First-principles data

Compound, Symmetry, Case, Functional, Remark, Result, lab value
Sr2PdPtAs2, Pc, -, LDA, -, density of states within about 0.4 eV of the Fermi level 0.424 states/eV per atom, -
K2BrI, R-3m, -, optB88-vdW, -, lowest optical phonon at the zone centre (negative if imaginary) 64.88 cm⁻¹, -
trigonal HfRuBr₆, "P3̄1m, #162", -, LDA, -, calculated band gap 1.22 eV, -
monoclinic wolframite-type CuWO₄, -, +1% biaxial strain in the (010) plane, HSE06, not the ground state, calculated band gap 3.10 eV, unstrained CuWO4 (P-1): band gap = 2.3 eV
orthorhombic RuSi, "Pnma, #62", -, r²SCAN, -, density of states within about 0.2 eV of the Fermi level 0.639 states/eV per atom; energy relative to the CsCl type structure 71.38 meV/atom, -
orthorhombic TiIrRhPt, "Pmmm, #47", +3% uniaxial strain along [100], SCAN, -, density of states within about 0.2 eV of the Fermi level 0.419 states/eV per atom; mean Fermi velocity 5.463 10⁵ m/s, -
Cs2SiCl6, Fm-3m, -, PBEsol, -, mean electron effective mass 0.64 electron masses, -
trigonal LaSc₂NC₂, "P3̄m1, #164", on the lattice of LaSc2NO2, HSE06, -, density of states within about 0.2 eV of the Fermi level 0.705 states/eV per atom, -
rhombohedral MgInAlO₄, "R3m, #160", -, MACE-MPA-0 (machine-learned potential), -, volume 11.5 Å³ per atom, -
hexagonal TaIr₃, "P6₃/mmc, #194", -, WC, -, density of states within about 0.2 eV of the Fermi level 0.362 states/eV per atom, -
monoclinic Sc₂SiGeO₇, "Cm, #8", -, r²SCAN, -, highest zone-centre vibration of the computed cell 1105 cm⁻¹, -
triclinic NaAgCdSiS₂Se₂, "P1, #1", -, PET-MAD-S 1.6 (machine-learned potential), -, formation energy -0.74 eV per atom, -
hexagonal SbSeI, "P6₃mc, #186", -, r2SCANh, -, calculated band gap 1.67 eV, SbSeI (Pnma): band gap = 1.66 eV
SrGa2H2, P-3m1, -, revTPSS, doubtful: it includes the strain energy of another functional's geometry, formation energy -0.46 eV per atom, -
rhombohedral Mo₂PdTe₃Se₃, "R3, #146", -, rVV10, doubtful, net magnetic moment 0.06 μB per atom, -
cubic LiYC, "F4̄3m, #216", -, r²SCAN, -, formation energy -0.31 eV per atom, -
monoclinic Sr₅MgS₆, "C2/m, #12", on the lattice of Ca5MgS6, r²SCAN, -, mean distance to the nearest neighbour 2.719 Å; mean distance from the Sr site to its 6 nearest neighbours 2.847 Å, -
YPd2Al, P63/mmc, +3.38% shear strain between [11-20] and [1-100], PBEsol, -, calculated band gap 0.00 eV, -
hexagonal Y₃RuAl₃Sn₂, "P6̄2m, #189", -, r²SCAN, doubtful, resistivity at 300 K 102.2 μΩ cm, -
orthorhombic Ge₂AlTaO₆, "Pmm2, #25", -, PBEsol, -, mean electron effective mass 0.39 electron masses, -
rhombohedral Nb₃N₂, "R3̄c, #167", -, MACE-MPA-0 (machine-learned potential), -, shear modulus (Hill average) 131.5 GPa; Young's modulus (Hill average) 341.0 GPa; elastic constant C11 454.9 GPa; elastic constant C12 159.0 GPa; elastic constant C13 221.3 GPa; elastic constant C33 402.3 GPa, -
trigonal CaLaPd₂As₂, "P3̄m1, #164", "+3.6% uniaxial strain along [11-20], other dimensions held", PBEsol, -, lowest optical phonon at the zone centre (negative if imaginary) 62.07 cm⁻¹, -
orthorhombic TaW₃Nb₂, "Cmm2, #35", -, HSE06, -, formation energy -0.03 eV per atom, -
triclinic Ru₃As₇P₅, "P1, #1", +3% uniaxial strain along [010], r²SCAN, without LO-TO splitting, highest zone-center phonon frequency 419 cm⁻¹, -